First-principles data

Formula & Space group & System & Functional & Remark & E$_{vac}$ − E$_{CBM}$ [eV] & expt. \\
\hline
HAlSO & - & sheet & r2SCAN+D3(BJ)-ATM & - & 1.82 & - \\
wurtzite InSb & - & (10-10) slab, 8.1 Å film & LAK & - & 3.74 & InSb (F-43m): electron affinity 4.59 eV \\
Cd3SeTe2 & P3m1 & (11-20) surface, 4.5 Å film & GGA-PBE & - & 3.15 & - \\
wurtzite GaAs & - & (11-20) slab, 4.0 Å film & GGA-PBEsol & - & 3.79 & GaAs (F-43m): electron affinity 4.07 eV (p-type) \\
CdHgSSe & R3m, #160 & (11-20) slab, 6.3 Å film & PBE+D3 & - & 4.30 & - \\
Ga$_2$NAs & P3m1, #156 & (11-20) slab, 5.4 Å film & GGA-PBE & - & 4.40 & - \\
GeBi$_2$Te$_4$ & R3m, #160 & nanosheet, 2 layers & r²SCAN & doubtful & 4.33 & - \\
orthorhombic ZnSb & - & (001) slab, 12.1 Å film & HSE06@PBE & - & 4.10 & - \\
cubic diamond (C) & - & (111) slab, 4.1 Å film, hydrogen-capped & r²SCAN & - & 0.71 & - \\
WSeTe & Pnma, #62 & nanosheet, 2 layers & LDA & - & 4.00 & - \\
Na$_2$PdC$_2$ (sodium palladium carbide) & P-3m1, #164 & (11-20) slab, 6.7 Å film & GGA-PBEsol & - & 3.46 & - \\
TiO$_2$-II & - & (100) slab, 6.8 Å film & GGA-PBEsol & - & 5.24 & TiO2 (phase not stated): electron affinity 4.1 eV (from conduction band minimum versus vacuum) \\
KO$_3$Br & R3m, #160 & (11-20) slab, 18.1 Å film & GGA-PBEsol & - & 2.36 & - \\
Ca2PbO4 & Pbam & (010) surface, 14.9 Å film & GGA-PBE & - & 3.58 & - \\
SrTaNO$_2$ & Pmc2$_1$, #26 & (010) slab, 11.5 Å film & r²SCAN & - & 3.42 & - \\
BaSeS$_3$ & P2$_1$/m, #11 & (001) slab, 20.4 Å film & PBE+D3(BJ) & - & 3.72 & - \\
GeSb2SeTe3 & R3m & sheet, 1 layer & r2SCAN+rVV10 & doubtful & 5.17 & - \\
wurtzite ZnS & P63mc & (10-10) surface, 6.6 Å film & HSE06@PBE & - & 3.19 & ZnS (cubic, F-43m): electron affinity 3.9 eV (298 K) \\
SnGeS$_2$Se$_2$ & Pm, #6 & nanosheet, 1 layer & HSE06@PBE & doubtful & 5.55 & - \\
HfTiSe$_4$ (hafnium titanium selenide) & Pc, #7 & (010) slab, 12.9 Å film & WC & - & 5.20 & - \\
ilmenite-type ZnTiO$_3$ & - & (0001) slab, 4.7 Å film & GGA-PBE & - & 3.17 & - \\
hexagonal diamond Si & P63/mmc & (11-20) surface, 5.7 Å film, hydrogen-capped & HSE06 & - & 2.74 & - \\
orthorhombic ZnGeN$_2$ & - & (100) slab, 13.8 Å film & PBE+D3 & - & 4.14 & - \\
beta-Si3N4 & P63/m & (0001) surface, 5.8 Å film & HSE06@PBE & - & 3.41 & Si3N4 (amorphous): electron affinity 2 eV \\
ZrGeO4 & I41/a & (001) surface, 7.9 Å film & LDA & - & 4.12 & - \\
TiSTe & - & neutral V$_\text{Te}$ in a sheet, under +3% of biaxial strain in its plane, 36-atom cell & GGA-PBE & doubtful & 5.01 & - \\
SnS$_2$ (tin sulfide) & Fd-3m, #227 & (001) slab, 5.2 Å film & r²SCAN & - & 4.54 & SnS2 (2H polytype, hexagonal layered, P-3m1): electron affinity 4.16 eV (single crystal, (001) face, 300 K, IPES and XPS secondary electron cut-off) \\
MgCdSe2 & I-42d & (110) surface, 8.5 Å film & PBE0@PBE & - & 3.41 & - \\
Pb3SSeTe & Imm2 & (010) surface, 12.6 Å film & GGA-PBE & - & 3.46 & - \\
2H-WS$_2$ & P6$_3$/mmc, #194 & nanosheet, 2 layers & r2SCAN+rVV10 & - & 3.99 & WS2 (R3m): electron affinity 3.62 eV (film, 1 layer, inverse photoemission with UPS) \\
3R-MoSe$_2$ & - & nanosheet, 2 layers & r²SCAN & doubtful & 3.95 & - \\
Pb$_2$SnSe$_2$Te & Imm2, #44 & (100) slab, 4.4 Å film & HSE06 & - & 3.29 & - \\